With r2SCAN+D3(BJ), we obtain for indium orthoniobate (space group P2/c) a calculated E_g (direct) of 3.909 eV. With r2SCAN+SOC, we obtain for B2 LuZn a cell volume per atom of 20.8 Å3/atom. Experimentally, it has a volume of 21.27 Å³/atom (diffraction).